DFT results

At the PBE level, ordered AlP0.5Sb0.5 (P3m1, #156) (fixed Al2AsSb cell) (remark: doubtful: the gap is so narrow that the bands may be crossed or inverted) shows a computed direct band gap of 0.076 eV.
According to LDA, CsMnI3 (P63/mmc, #194) has a computed direct band gap of 1.952 eV.
At the PBE level, Ge (P43212) shows a computed direct band gap of 0.290 eV.
At the HSE06 level, BaHgOSe (Pm, #6) (remark: doubtful: the step to a band edge, which was taken from another method's bands, may not hold here) shows a computed direct band gap of 0.578 eV.
At the PBEsol level, LaCuOSe (P4/nmm, #129) (under biaxial strain of +1% in the (110) plane) shows a computed direct band gap of 1.348 eV. When unstrained LaCuOSe (ZrCuSiAs type, P4/nmm) is measured, the band gap is 2.8 eV.
At the r²SCAN+D3(BJ) level, rock-salt CaO (Fm-3m, #225) shows a computed direct band gap of 4.556 eV. In the lab, CaO (Fm-3m) shows a smallest direct gap of 6.88 eV (NaCl type, single crystal, 2 K, direct gap at X point).
At the PBEsol level, a 2D sheet of TiSnTeSSe2 (+2% in-plane biaxial strain) (remark: doubtful: the gap is so narrow that the bands may be crossed or inverted) shows a computed direct band gap of 0.162 eV.
At the HSE06@PBE level, a 2D sheet of Mg2SnSe6O shows a computed direct band gap of 2.530 eV.
According to r2SCAN, Cd3SSe2 (P-3m1) (remark: doubtful: the gap is so narrow that the bands may be crossed or inverted) has a computed direct band gap of 0.753 eV.
At the r2SCAN level, ZnCd5Te6 (P31m, #157) (under biaxial strain of -1% in the (0001) plane) shows a computed direct band gap of 1.249 eV.
At the HSE06@PBE level, SbOBr (Pnma, #62) shows a computed direct band gap of 3.339 eV.
According to HSE06@PBE, wurtzite CdSe (P63mc, #186) (under biaxial strain of -0.8% in the (0001) plane) has a computed direct band gap of 1.438 eV. As measured, unstrained CdSe (wurtzite, P63mc) has a band gap of 1.75 eV (298 K).
At the GW (G0W0@PBE) level, diamond cubic Si (Fd-3m) shows a computed direct band gap of 3.176 eV. As measured, it has a smallest direct gap of 3.4 eV (300 K).
According to r²SCAN+D4, MgSiP2 (Pna21) has a computed direct band gap of 2.265 eV. Experiment gives MgSiP2 (chalcopyrite, I-42d) a band gap of 2.34 eV (UV-vis-NIR transmittance).
At the RPBE level, ferroelectric LiNbO3 (R3c, #161) shows a computed direct band gap of 3.490 eV. When it is measured, the smallest direct gap is 4.3 eV (single crystal, 298 K, direct transition).
According to LDA, AlS (P63mc, #186) (fixed GaS cell) has a computed direct band gap of 2.258 eV.
At the r²SCAN0 level, RbMg2AsSe (I-4m2) shows a computed direct band gap of 2.246 eV.
At the GLLB-SC level, ordered Ge0.5Si0.5S2 (I-4, #82) (under biaxial strain of +2% in the (001) plane) shows a computed direct band gap of 4.280 eV.
According to PBE0, rhombohedral BaTiO3 (under biaxial strain of +3% in the (0001) plane) has a computed direct band gap of 5.444 eV. As measured, unstrained BaTiO3 (tetragonal, P4mm) has a smallest direct gap of 3.13 eV (single crystal, 298 K, from k^2 extrapolation, optical absorption edge).
At the GFN1-xTB (tight binding) level, CSi9 (I-4) shows a computed direct band gap of 1.042 eV.
According to B3LYP, B1 AlN (uniaxial strain ∥ [111]: +2%) has a computed direct band gap of 7.248 eV. Experiment gives AlN (F-43m) a smallest direct gap of 5.93 eV (film, spectroscopic ellipsometry).
According to HSE06@PBE, Ga3PAs2 (Cm, #8) (uniaxial strain ∥ [010]: -1%) has a computed direct band gap of 1.334 eV.
According to HSE06@PBE, Zn2HfSiO6 (P21/c, #14) has a computed direct band gap of 5.233 eV.
According to r2SCAN, a 2D sheet of ordered Cd0.5Zn0.5Cl2 (+3.6% in-plane biaxial strain) has a computed direct band gap of 4.442 eV.